First-principles data

IrSc2Mg (space group #123) | r²SCAN | elastic Debye temperature: 296.2 K
Ga3AuZr2 (space group #166) | PET-MAD-S 1.6 (machine-learned potential) | volume: 17 Å³ per atom
CoZn (space group Pmmn) | HSE06 (remark: doubtful: it relaxed to a cell whose proportions differ from the given one's by over 8%) | density of states within about 0.2 eV of the Fermi level: 0.326 states/eV per atom | spin polarisation near the Fermi level: -35.22 % | largest spin moment on one atom: 1.814 μB
Ta2Sn3S6Se4 (space group P3m1) | r²SCAN+rVV10 | density: 5.955 g/cm³ | mean distance to the nearest neighbour: 2.567 Å | lattice constant a: 3.608 Å | lattice constant c: 30.33 Å | mean distance from the Ta site to its 6 nearest neighbours: 2.567 Å
GaNa3 (space group #123) | PBEsol | volume: 29 Å³ per atom
mitrofanovite Pt3Te4, 0.5 GPa | MACE-MPA-0 (machine-learned potential) | volume: 25 Å³ per atom; vs experiment: Pt3Te4 (R-3m) at ambient pressure: volume 23.21 Å³/atom (diffraction)
Pb2ZnS2Se (space group Cmc21) | PBEsol | hole mass (harmonic mean over directions): 0.922 m_e
FeGaCu2O4 (space group #187), [1-100], [0001] shear strain component = +0.75% | PBEsol | density of states within about 0.4 eV of the Fermi level: 0.367 states/eV per atom | spin polarisation near the Fermi level: -91.14 % | largest spin moment on one atom: 0.922 μB